In experiments on BeF2 (P6222), the volume is 12.43 Å³/atom (diffraction). We ran DFT (r2SCAN) on BeF2 (space group P6222) and found that its volume per atom is 12.1 Å³ per atom.